The (001) surface of MgC2 in I4/mmm (8.4 Å film) was studied in r2SCAN meta-GGA, where its IP equals 7.06 eV.
Within PBE+D3(BJ), the (11-20) surface plane of layered alpha-lithium aluminate (5.6 Å film) is found to have an electron affinity of 2.39 eV.
Within r2SCAN meta-GGA, FeCoNi in I4mm is found to have a net magnetization of 1.75 μB/atom. When Fe0.3333Co0.3333Ni0.3333 (alloy, Fm-3m) is measured, the saturation moment per atom is 1.7 μB (5 K, SQUID magnetometry).
The (010) surface plane of NbW2 in Fmmm (9.1 Å film) was studied in DFT (PBE), where its surface energy γ equals 2.92 J m-2.
The (11-20) surface plane of anti-CdCl2-type cesium oxide in R-3m (8.3 Å film) was studied in DFT (PBEsol), where its surface energy γ equals 0.19 J m-2.
Within DFT (PBEsol), the (110) surface of PtGa4 in Ccce (10.1 Å film) is found to have a DOS within ~0.2 eV of E_F of 0.346 states/eV per atom.
Within DFT (PBEsol), a Fe-on-vanadium substitution (Fe_V) in trirutile Ta2VO6 (1 in 4) (remark: not the ground state; doubtful) is found to have an energy of substitution of 1.93 eV.
The (111) surface plane of fluorite cadmium fluoride (15.6 Å film) was studied in HSE06@PBE, where its electron affinity equals 4.71 eV. As measured, CdF2 (fluorite, Fm-3m) has an electron affinity of 4 eV (single crystal, photoemission yield).
An I-on-S substitution (I_S) (site 1 of 3) in ordered PtS0.75Se1.25 in P3m1 (1 in 9) was studied in DFT-LDA, where its DOS within ~0.4 eV of E_F equals 0.285 states/eV per atom.
Within DFT (PBE), a Pt-on-Ni substitution (Pt_Ni) in RuNi in R-3m (1 in 16) is found to have a lattice constant a of 2.625 Å, a c lattice constant of 12.71 Å, a mean distance between the dopant and its 12 nearest neighbours of 2.655 Å and a volumetric strain based on volume per atom of 1.138 %.
The (110) surface of SnSe2 in I-42d (17.8 Å film) was studied in HSE06@PBE, where its IP equals 6.79 eV.
The (010) surface plane of fergusonite yttrium niobate in C2/c (5.5 Å film) was studied in r2SCAN meta-GGA, where its IP equals 7.41 eV.
Within MACE-MPA-0 (machine-learned potential), AgCuAl3 in P3m1 is found to have a heat of formation of -0.05 eV per atom.
Within rev-vdW-DF2, a two-dimensional crystal of CuFeCl4 in C2/m (2 layers) is found to have a DOS within ~0.2 eV of E_F of 0.610 states/eV per atom, a spin polarization near the Fermi level of -94.84 % and a highest spin moment of any atom of 3.666 μB.
orthorhombic iridium monosilicide was studied in DFT (PBEsol), where its lattice constant a equals 5.533 Å, its b equals 3.243 Å, its c lattice constant equals 6.261 Å, its mass per unit volume equals 13.03 g cm⁻³, its average nearest-neighbor distance ⟨d_NN⟩ equals 2.412 Å and its minimum atomic pair distance r_min equals 2.412 Å. As measured, it has a = 5.558, b = 3.211, c = 6.273 Å (diffraction, on the paper's own axes) and a density of 13.1 g/cm³.
Within DFT (PBEsol), ordered ZnTe0.75Se0.25 in P-43m (remark: doubtful) is found to have a static k value of 11.6.
Na3PN2O6 in Imm2 was studied in DFT (PBEsol), where its mean separation ⟨d⟩ between phosphorus and its 2 closest neighbors equals 1.520 Å.
A neutral Ti vacancy (site 1 of 2) in ZrTi3Si8 in Amm2 (36-atom cell, from the pure elements) was studied in DFT (PBEsol), where its defect formation enthalpy ΔH_f equals 3.11 eV.
The (11-20) surface plane of ordered Cd0.5Zn0.5S in R3m (9.9 Å film) was studied in GLLB-SC, where its calculated minimum direct band gap equals 3.418 eV.
LaSc2S3 in Immm was studied in SevenNet-l3i5 (machine-learned potential), where its mean atomic volume equals 20.3 A^3/atom.
Within PW91, the neutral C self-interstitial (C_i) in tantalum carbide in P6_3mc (32-atom cell, C-rich) (remark: doubtful: it includes the strain energy of another functional's geometry) is found to have a defect formation enthalpy ΔH_f of 2.08 eV.
Neutral antisite Pb on the Se sublattice (Pb_Se) in ordered PbS0.5Se0.5 in P4/nmm (32-atom cell) was studied in DFT (PBEsol) (remark: doubtful), where its total spin moment per cell equals 0.281 μB and its highest spin moment of any atom equals 0.037 μB.
The (11-20) surface of Ca2Cl3Br in P-6m2 (9.4 Å film) was studied in PBE0@PBE, where its calculated energy gap equals 6.10 eV.
A neutral O vacancy defect (Vac_O) (next to 6 Mg) in ordered Mg0.8Zn0.2O in C2/m (30-atom cell) was studied in HSE06@PBE, where its calculated width of the largest electronic gap close to E_F equals 3.065 eV and its calculated gap between the highest occupied and lowest unoccupied levels equals 3.065 eV.